First-principles data

According to r2SCAN, TaWAs2 (Pmm2) (-3.6% biaxial strain in the (100) plane, other dimensions held) (remark: without LO-TO splitting) has a highest zone-center phonon of 304 cm⁻¹.
At the PBEsol level, ordered BiTa0.5Nb0.5O4 (Pm) (uniaxially strained by +1.5% along [100]) shows an energy relative to the unstrained cell of 0.321 meV/atom and a uniaxial stress, positive in tension of 0.842 GPa.
At the LDA level, In3Ga3Al2P8 (P3m1) (remark: doubtful: it includes the strain energy of another functional's geometry) shows a formation energy of -0.33 eV per atom.
According to MACE-MPA-0 (machine-learned potential), ordered Mg0.5Zn0.5PbSb2 (I-4) has a lowest optical phonon at the zone centre (negative if imaginary) of 34.43 cm⁻¹.
At the SevenNet-0 (machine-learned potential) level, Mo2Pt2Cu (I4mm) shows a formation energy of -0.20 eV per atom.
At the LDA level, ZnGaS2Cl (P2/m) (under an applied pressure of 4.5 GPa) shows a volume of 17.8 Å³ per atom.
According to PBE, Ag5PS4Cl2 (Amm2) has a lowest optical phonon at the zone centre (negative if imaginary) of 18.64 cm⁻¹, a mean electronic relative permittivity of 6.269 and a long-wavelength refractive index (mean over directions) of 2.504.
At the PBE level, ordered CuIn0.5Al0.5S2 (P-3m1) shows a density of 3.910 g/cm³, a mean distance to the nearest neighbour of 2.241 Å, a lattice constant a of 3.737 Å, a lattice constant c of 13.95 Å and a mean distance from the S site to its first shell of neighbours of 2.348 Å.
At the PBE level, O'3-NaNiO2 shows a shear modulus (Hill average) of 63.74 GPa, a Young's modulus (Hill average) of 159.8 GPa, a largest spin moment on one atom of 0.710 μB, a Poisson's ratio (Hill average) of 0.253, a longitudinal speed of sound in a polycrystal of 6.472 km/s and a transverse speed of sound in a polycrystal of 3.720 km/s. In the lab, NaNiO2 (C2/m) shows an ordered moment of 1 μB (monoclinic Jahn-Teller distorted layered structure, powder, for Ni, neutron diffraction).
According to PBE, In2AlSbAs2 (Cm) has a mean distance from the Sb site to its 4 nearest neighbours of 2.792 Å.
At the LDA level, ordered ZnTe0.5Se0.5 (R-3m) (fixed Mn2TeSe cell) shows a density of states within about 0.2 eV of the Fermi level of 0.326 states/eV per atom and a mean Fermi velocity of 5.565 10⁵ m/s.
At the rSCAN level, PtRu3 (R-3m) shows a density of states within about 0.2 eV of the Fermi level of 0.965 states/eV per atom and a mean Fermi velocity of 5.376 10⁵ m/s.